DFT results

Pb2FeO3 (Immm)
functional: MACE-MPA-0 (machine-learned potential)
remark: without LO-TO splitting
maximum zone-center phonon frequency (no LO-TO splitting): 436 1/cm

HfO6Sr2Zr (I4/m)
functional: DFT-PBEsol
remark: without LO-TO splitting
maximum zone-center phonon frequency (no LO-TO splitting): 816 1/cm

In4AlP4As (Imm2)
functional: MACE-MPA-0 (machine-learned potential)
remark: without LO-TO splitting
maximum zone-center phonon frequency (no LO-TO splitting): 382 1/cm

AgBiLi2 (Cmcm)
functional: PBEsol+D3
remark: without LO-TO splitting
maximum zone-center phonon frequency (no LO-TO splitting): 423 1/cm

CdZnTe2 (P-4m2)
functional: DFT (LDA)
remark: without LO-TO splitting
maximum zone-center phonon frequency (no LO-TO splitting): 179 1/cm

B1 indium monoarsenide
functional: GFN1-xTB (tight binding)
remark: without LO-TO splitting
maximum zone-center phonon frequency (no LO-TO splitting): 208 1/cm
lab value: InAs (F-43m): highest zone-centre phonon 215 cm⁻¹ (polycrystal, far-infrared reflectivity)

O6SiSnZr (P2)
functional: rigid-ion Morse (force field)
remark: without LO-TO splitting
maximum zone-center phonon frequency (no LO-TO splitting): 1040 1/cm

Al2InGaO6 (P-3m1)
functional: MACE-MPA-0 (machine-learned potential)
remark: without LO-TO splitting
maximum zone-center phonon frequency (no LO-TO splitting): 704 1/cm